PET-OMat-S (machine-learned potential) gives Mg$_{2}$SiO$_{4}$ (P$\bar{3}$m1) a lattice thermal conductivity at room temperature, averaged over x, y and z of 7.080 W m-1 K-1, a κ$_{ph}$(300 K) perpendicular to the c axis of 4.738 W m-1 K-1, a c-axis lattice thermal conductivity at room temperature of 11.76 W m-1 K-1 and a κ$_{l}$,avg (300 K, no isotope scattering) of 7.202 W m-1 K-1. As measured, Mg2SiO4 (forsterite, Pnma) has a thermal conductivity of 5.06 W/(m K) (293 K) and a thermal conductivity of 3.3 W/(m K) (ceramic).
PET-OMat-S (machine-learned potential) gives GaAl$_{2}$As$_{2}$Sb (I$\bar{4}$m2) (P = 6 GPa) a lattice thermal conductivity at room temperature, averaged over x, y and z of 22.18 W m-1 K-1, a κ$_{ph}$(300 K) perpendicular to the c axis of 25.41 W m-1 K-1 and a κ$_{l}$,avg (300 K, no isotope scattering) of 22.47 W m-1 K-1.
PET-OMat-S (machine-learned potential) predicts that stannite Cu$_{2}$ZnGeTe$_{4}$ has a lattice thermal conductivity at room temperature, averaged over x, y and z of 7.424 W m-1 K-1, a κ$_{ph}$(300 K) perpendicular to the c axis of 7.800 W m-1 K-1, a c-axis lattice thermal conductivity at room temperature of 6.674 W m-1 K-1 and a κ$_{l}$,avg (300 K, no isotope scattering) of 7.592 W m-1 K-1. Experiment gives it a thermal conductivity of 3.8 W/(m K) (295 K, less the electrons' part, room-temperature lattice conductivity).
PET-OMAD-S+D3(BJ) (machine-learned potential) gives 2H-AgAlO$_{2}$ a lattice thermal conductivity at room temperature, averaged over x, y and z of 47.43 W m-1 K-1, a κ$_{ph}$(300 K) perpendicular to the c axis of 52.51 W m-1 K-1, a c-axis lattice thermal conductivity at room temperature of 37.26 W m-1 K-1 and a κ$_{l}$,avg (300 K, no isotope scattering) of 48.02 W m-1 K-1.
PET-OMat-S (machine-learned potential) gives vacancy-ordered double perovskite Cs2PtCl6 (Fm-3m) (at 3 GPa) a lattice thermal conductivity at room temperature, averaged over x, y and z of 1.246 W m-1 K-1 and a κ$_{l}$,avg (300 K, no isotope scattering) of 1.264 W m-1 K-1.
DFT (r2SCAN) gives K2NiF4-type K$_{2}$ZnF$_{4}$ a lattice thermal conductivity at room temperature, averaged over x, y and z of 2.106 W m-1 K-1, a κ$_{ph}$(300 K) perpendicular to the c axis of 2.379 W m-1 K-1, a c-axis lattice thermal conductivity at room temperature of 1.560 W m-1 K-1 and a κ$_{l}$,avg (300 K, no isotope scattering) of 2.110 W m-1 K-1.
DFT-PBEsol predicts that 2H-AuAlO2 (P63/mmc) has a lattice thermal conductivity at room temperature, averaged over x, y and z of 37.97 W m-1 K-1, a κ$_{ph}$(300 K) perpendicular to the c axis of 40.96 W m-1 K-1, a c-axis lattice thermal conductivity at room temperature of 31.99 W m-1 K-1 and a κ$_{l}$,avg (300 K, no isotope scattering) of 38.02 W m-1 K-1.
PET-OMat-S+D3(BJ) (machine-learned potential) predicts that wurtzite CdSe has a lattice thermal conductivity at room temperature, averaged over x, y and z of 7.392 W m-1 K-1, a κ$_{ph}$(300 K) perpendicular to the c axis of 6.984 W m-1 K-1, a c-axis lattice thermal conductivity at room temperature of 8.209 W m-1 K-1 and a κ$_{l}$,avg (300 K, no isotope scattering) of 7.607 W m-1 K-1. Measurements on CdSe (P63mc) find a thermal conductivity of 0.063 W/(cm K) (300 K), a thermal conductivity of 6.2 W/(m K) (hexagonal, point group 6mm, single crystal, in the basal plane, 293 K) and a thermal conductivity of 6.9 W/(m K) (hexagonal, single crystal, along c, undoped).
PET-OMAD-S (machine-learned potential) predicts that Ga2AlN3 (I-4m2) has a lattice thermal conductivity at room temperature, averaged over x, y and z of 103.6 W m-1 K-1, a κ$_{ph}$(300 K) perpendicular to the c axis of 115.0 W m-1 K-1 and a κ$_{l}$,avg (300 K, no isotope scattering) of 112.5 W m-1 K-1.
DFT-PBEsol predicts that CaCd$_{2}$Sb$_{2}$ (calcium cadmium antimonide) (P$\bar{3}$m1) (P = 8 GPa) (remark: doubtful) has a lattice thermal conductivity at room temperature, averaged over x, y and z of 2.332 W m-1 K-1, a κ$_{ph}$(300 K) perpendicular to the c axis of 2.335 W m-1 K-1, a c-axis lattice thermal conductivity at room temperature of 2.327 W m-1 K-1 and a κ$_{l}$,avg (300 K, no isotope scattering) of 2.345 W m-1 K-1. Experimentally, CaCd2Sb2 (P-3m1) at ambient pressure has a thermal conductivity of 1.06 W/(m K) (295 K, less the electrons' part, measured total less a negligible Wiedemann-Franz part).
DFT-PBEsol predicts that hexagonal LiO (P63/mmc) (+0.8% biaxial strain in the (0001) plane) (remark: doubtful) has a lattice thermal conductivity at room temperature, averaged over x, y and z of 5.203 W m-1 K-1, a c-axis lattice thermal conductivity at room temperature of 4.346 W m-1 K-1 and a κ$_{l}$,avg (300 K, no isotope scattering) of 5.245 W m-1 K-1.
PET-MAD-S 1.6+D3(BJ) (machine-learned potential) gives ordered Sr$_{0.5}$Ca$_{0.5}$F$_{2}$ (P4/mmm) a lattice thermal conductivity at room temperature, averaged over x, y and z of 5.606 W m-1 K-1, a κ$_{ph}$(300 K) perpendicular to the c axis of 6.132 W m-1 K-1, a c-axis lattice thermal conductivity at room temperature of 4.552 W m-1 K-1 and a κ$_{l}$,avg (300 K, no isotope scattering) of 5.617 W m-1 K-1. Experimentally, Sr0.5Ca0.5F2 (alloy, Fm-3m) has a thermal conductivity of 3.38 W/(m K) (295 K).
PET-OMat-S (machine-learned potential) gives w-BAs (+1% biaxial strain parallel to (10$\bar{1}$0)) a lattice thermal conductivity at room temperature, averaged over x, y and z of 801.8 W m-1 K-1, a κ$_{ph}$(300 K) perpendicular to the c axis of 871.1 W m-1 K-1, a c-axis lattice thermal conductivity at room temperature of 663.0 W m-1 K-1 and a κ$_{l}$,avg (300 K, no isotope scattering) of 900.4 W m-1 K-1. Experimentally, unstrained BAs (F-43m) has a thermal conductivity of 1320 W/(m K) (295 K) and a thermal conductivity of 1200 W/(m K) (300 K). Experimentally, unstrained BAs (zincblende, F-43m) has a thermal conductivity of 1180 W/(m K) (single crystal, 298 K, isotopically pure 11B, highest of many spots, time-domain thermoreflectance).
PET-OMat-S (machine-learned potential) gives ordered Mg$_{0.5}$Zn$_{0.5}$O (P$\bar{4}$m2) (+2% biaxial strain parallel to (001)) a lattice thermal conductivity at room temperature, averaged over x, y and z of 27.03 W m-1 K-1, a κ$_{ph}$(300 K) perpendicular to the c axis of 30.87 W m-1 K-1, a c-axis lattice thermal conductivity at room temperature of 19.35 W m-1 K-1 and a κ$_{l}$,avg (300 K, no isotope scattering) of 28.64 W m-1 K-1.
DFT (r2SCAN) predicts that CsZnAs (cesium zinc arsenide) (P6$_{3}$/mmc) (remark: doubtful: two programs disagree under PBEsol) has a lattice thermal conductivity at room temperature, averaged over x, y and z of 2.782 W m-1 K-1, a κ$_{ph}$(300 K) perpendicular to the c axis of 3.460 W m-1 K-1, a c-axis lattice thermal conductivity at room temperature of 1.426 W m-1 K-1 and a κ$_{l}$,avg (300 K, no isotope scattering) of 2.821 W m-1 K-1.
DFT (r2SCAN) gives ordered Ba$_{0.5}$Sr$_{0.5}$Cl$_{2}$ (P4/mmm) a lattice thermal conductivity at room temperature, averaged over x, y and z of 2.019 W m-1 K-1, a κ$_{ph}$(300 K) perpendicular to the c axis of 2.113 W m-1 K-1, a c-axis lattice thermal conductivity at room temperature of 1.831 W m-1 K-1 and a κ$_{l}$,avg (300 K, no isotope scattering) of 2.033 W m-1 K-1.
DFT (r2SCAN) predicts that Li$_{4}$CdN$_{2}$ (lithium cadmium nitride) (R$\bar{3}$m) has a lattice thermal conductivity at room temperature, averaged over x, y and z of 6.206 W m-1 K-1, a κ$_{ph}$(300 K) perpendicular to the c axis of 5.306 W m-1 K-1, a c-axis lattice thermal conductivity at room temperature of 8.004 W m-1 K-1 and a κ$_{l}$,avg (300 K, no isotope scattering) of 6.369 W m-1 K-1.
PET-MAD-S 1.6 (machine-learned potential) predicts that Cu$_{2}$SnTe$_{3}$ (copper tin telluride) (Imm2) has a lattice thermal conductivity at room temperature, averaged over x, y and z of 7.053 W m-1 K-1 and a κ$_{l}$,avg (300 K, no isotope scattering) of 7.194 W m-1 K-1. In experiments on Cu2SnTe3 (phase not stated), the thermal conductivity is 14.4 W/(m K) (sample with excess Te).
PET-OMat-S (machine-learned potential) predicts that NbV$_{3}$Fe$_{4}$Sb$_{4}$ (niobium vanadium iron antimonide) (P$\bar{4}$3m) has a lattice thermal conductivity at room temperature, averaged over x, y and z of 14.66 W m-1 K-1 and a κ$_{l}$,avg (300 K, no isotope scattering) of 14.74 W m-1 K-1.
DFT-PBEsol gives Hg2SSe (P3m1) (remark: doubtful) a lattice thermal conductivity at room temperature, averaged over x, y and z of 0.888 W m-1 K-1, a κ$_{ph}$(300 K) perpendicular to the c axis of 0.850 W m-1 K-1, a c-axis lattice thermal conductivity at room temperature of 0.962 W m-1 K-1 and a κ$_{l}$,avg (300 K, no isotope scattering) of 0.890 W m-1 K-1.
DFT (r2SCAN) predicts that NaMg$_{4}$Sb$_{3}$ (sodium magnesium antimonide) (R$\bar{3}$m) has a lattice thermal conductivity at room temperature, averaged over x, y and z of 1.722 W m-1 K-1, a κ$_{ph}$(300 K) perpendicular to the c axis of 2.156 W m-1 K-1, a c-axis lattice thermal conductivity at room temperature of 0.854 W m-1 K-1 and a κ$_{l}$,avg (300 K, no isotope scattering) of 1.736 W m-1 K-1.
PET-OMAD-S+D3(BJ) (machine-learned potential) predicts that MgSiO$_{3}$ (C2/m) (+2.4% biaxial strain parallel to (001)) has a lattice thermal conductivity at room temperature, averaged over x, y and z of 21.50 W m-1 K-1 and a κ$_{l}$,avg (300 K, no isotope scattering) of 21.87 W m-1 K-1. Measurements on unstrained MgSiO3 (enstatite, Pbca) find a thermal conductivity of 4.34 W/(m K) (293 K).
PET-MAD-S 1.6 (machine-learned potential) gives MgCN$_{2}$ (R$\bar{3}$m) (-1% [11$\bar{2}$0] uniaxial strain) a lattice thermal conductivity at room temperature, averaged over x, y and z of 24.31 W m-1 K-1, a κ$_{ph}$(300 K) perpendicular to the c axis of 23.05 W m-1 K-1, a c-axis lattice thermal conductivity at room temperature of 26.83 W m-1 K-1 and a κ$_{l}$,avg (300 K, no isotope scattering) of 25.20 W m-1 K-1.
PET-MAD-S 1.6 (machine-learned potential) gives Mg$_{2}$CdO$_{3}$ (magnesium cadmium oxide) (P$\bar{3}$m1) (+1.6% biaxial strain parallel to (10$\bar{1}$0)) a lattice thermal conductivity at room temperature, averaged over x, y and z of 7.639 W m-1 K-1, a κ$_{ph}$(300 K) perpendicular to the c axis of 8.381 W m-1 K-1, a c-axis lattice thermal conductivity at room temperature of 6.155 W m-1 K-1 and a κ$_{l}$,avg (300 K, no isotope scattering) of 7.815 W m-1 K-1.